Calculated properties

Task: estimate the r2SCANh result for Pb2(VO)3(SeO3)5 in Pnma (remark: in its own antiferromagnetic order).
Answer: magnetic moment per atom 0.00 μB per atom

Task: estimate the HSEsol result for AgBiP₂S₆ in P1̄.
Answer: cell length a 6.359 angstrom, lattice parameter b 7.232 angstrom, lattice parameter c 9.680 angstrom, α 93.63 deg, lattice angle β 90.24 deg and lattice angle γ 96.50 deg
Experiment gives it a = 6.383, b = 7.144, c = 9.537 Å (single crystal, 298 K, single-crystal X-ray diffraction, on the paper's own axes).

Q: What does HSE06 give for B20 CrSi?
A: The E_f is 0.01 eV/atom.
When CrSi (P213) is measured, the formation enthalpy is -53.3 kJ/mol (298 K, Knudsen effusion mass spectrometry).

Q: What does LDA give for TiN (remark: without LO-TO splitting)?
A: The highest-frequency Γ mode without LO–TO splitting is 553 1/cm.

Q: What does HSE06+D3 give for Na3Sn2ClF6 in R-3c?
A: The E_f is -2.50 eV/atom.

Q: What does r2SCAN+rVV10 give for rock-salt NaH?
A: The cell length a is 4.778 angstrom.
Experimentally, it has a = 4.88 Å (rock salt, X-ray diffraction).

Task: estimate the BEEF-vdW result for Re₂P in Pnma.
Answer: C33 496 GPa, C44 210 GPa and C66 175 GPa

Task: estimate the r2SCAN with independent particles and r2SCAN's gap result for 3C-SiC (r2SCAN-optimized structure).
Answer: high-frequency relative permittivity 6.54
As measured, it has an electronic permittivity of 6.52 (3C).

Q: What does HSE06 give for OsAl₂ in I4/mmm?
A: The lattice parameter c is 8.286 angstrom.
Experimentally, it has a = 3.162, c = 8.302 Å (MoSi2 type).

Task: estimate the PBE+D3 result for cubic Laves phase LuFe₂.
Answer: E_f -0.19 eV/atom

Task: estimate the PBE0 result for tetradymite-type Sb₂Te₂Se.
Answer: Debye temperature 140 K

Q: What does r2SCANh give for ω-WB₂?
A: The C33 is 764 GPa, the C44 is 254 GPa and the C66 is 248 GPa.

Q: What does r2SCANh give for ThOSe in P4/nmm (r2SCAN-optimized structure)?
A: The calculated energy band gap is 1.77 eV.
In experiments on ThOSe (P4/nmm), the band gap is 1.65 eV (single crystal, single-crystal optical absorption).

Q: What does HSE06 give for Ba3Cr2O8 in R-3m?
A: The spin magnetic moment μS on the chromium atom is 0.75 μ_B.

Task: estimate the r2SCAN, with PBEsol+U's ε∞ result for perovskite KCoF3 in Pm-3m.
Answer: static relative permittivity 7.3
In experiments on it, the static permittivity is 7.04 (capacitance at 100 kHz).

Task: estimate the B3LYP result for GdSi in Pnma.
Answer: volume 23.0 Å3/atom
In the lab, it shows a volume of 22.12 Å³/atom (diffraction).